First-principles data

Co2NiAl5(100) surface (I4mm, No. 107), 7.9 Å thick by r²SCAN+rVV10 → theoretical band gap 0.0 eV
BaGaSbF(100) surface (P4/nmm, No. 129), 9.6 Å thick by optB88-vdW → ionization potential 3.6 eV
Nb3C (Pmmn, No. 59) by MS0 (remark: doubtful: it includes the strain energy of another functional's geometry) → formation energy -0.3 eV/atom
orthorhombic SrIrO3(001) surface, 5.5 Å thick by r2SCAN meta-GGA → work function 4.4 eV [experimental value: SrIrO3 (orthorhombic perovskite, Pnma): work function = 5.3 eV (film, XPS secondary electron cut-off)]
Fe3Co6Ni4Pd2 (Cm, No. 8) by EAM (force field) → volume 12 Å³/atom
Pd2GeO6 (C2/m, No. 12), freestanding sheet, 2 monolayers by HSE06+D3(BJ) → electron affinity 6.2 eV
MgBiO3(11-20) surface (R-3, No. 148), 8.4 Å thick by HISS+SOC → electron affinity 4.5 eV
BeHgZnS3 (Imm2, No. 44), antimony substitutional on sulfur (Sb_S) (next to 2 Be), substitution level 1/15 by r2SCAN meta-GGA → theoretical widest gap near the Fermi level 0.792 eV, theoretical gap between filled and empty levels 0.354 eV
TiMoSi(001) surface (Pnma, No. 62), 8.0 Å thick by HSE06 hybrid DFT (remark: doubtful: it includes the strain energy of another functional's geometry) → surface energy 2.7 J/m2
Ba3PtO4 (I4/mmm, No. 139) by PBEsol+U → theoretical widest gap near the Fermi level 1.725 eV, theoretical gap between filled and empty levels 1.725 eV
Sc3PtC (Imma, No. 74), neutral platinum vacancy (V_Pt), 30 atoms per supercell, pure elements as reference by r²SCAN+SOC (remark: doubtful: it includes the strain energy of another functional's geometry) → formation energy 3.2 eV
TiGeTe6 (C2/m, No. 12), freestanding sheet, 2 monolayers by HSE06+D3(BJ) → electron effective mass 0.12 m_e